First-principles data

PBE0@PBE predicts that Ge2SSe (space group Pmn2_1) (3 GPa) has a calculated smallest direct gap of 2.215 eV. Measurements on Ge2SSe (alloy, Pnma) at ambient pressure find a smallest direct gap of 1.38 eV (polarised absorption and photoreflectance). PBE+D3(BJ) gives Te2As2S (space group C2/m) (+2.4% isotropic strain within the (100) plane) an energy relative to the unstrained cell of 7.706 meV/atom and a mean in-plane stress, positive in tension of 2.098 GPa. optB86b-vdW predicts that galena (PbS) (space group Fm-3m) (+1.5% biaxial strain in the (001) plane, other dimensions held) has an energy relative to the unstrained cell of 5.204 meV/atom and a mean in-plane stress, positive in tension of 2.148 GPa. MS2 gives zinc-blende gallium bismuthide (uniaxial [001] strain of +1.6%) (remark: doubtful: the k-mesh, or the interpolation on it, may be too coarse) a density of states within about 0.2 eV of the Fermi level of 0.103 states/eV per atom. DFT-PBEsol predicts that Zr5C2N3 (space group C2/m) (uniaxial [100] strain of -0.75%) has a volume of 12.1 Å³ per atom. PBE0 predicts that SnHfO4 (space group P-4m2) has a calculated smallest direct gap of 4.389 eV. PBE+U gives CaLa2FeO6 (space group R-3) (+1% uniaxial strain along [0001]) a largest spin moment on one atom of 3.733 μB. WC predicts that thortveitite-type magnesium pyrophosphate has a calculated smallest direct gap of 5.683 eV. PET-OMat-S (machine-learned potential) predicts that Ga3AlO6 (space group Cm) (+3% biaxial strain in the (001) plane) has an energy relative to the unstrained cell of 19.96 meV/atom and a mean in-plane stress, positive in tension of 9.731 GPa. DFT-PBEsol predicts that HgCd4Te5 (space group I-4) (-1% isotropic strain within the (001) plane) has an energy relative to the unstrained cell of 0.880 meV/atom and a mean in-plane stress, positive in tension of -0.412 GPa. DFT-PBEsol predicts that Sn3GeTe3Se (space group R3m) (-3% biaxial strain in the (0001) plane, other dimensions held) has a mean distance to the nearest neighbour of 2.849 Å, a shortest distance from Sn to its first shell of neighbours of 2.855 Å and a longest distance from Sn to its first shell of neighbours of 3.196 Å. DFT-PBE predicts that a sheet of HfTe2 has a lowest optical phonon at the zone centre (negative if imaginary) of 87.34 cm⁻¹.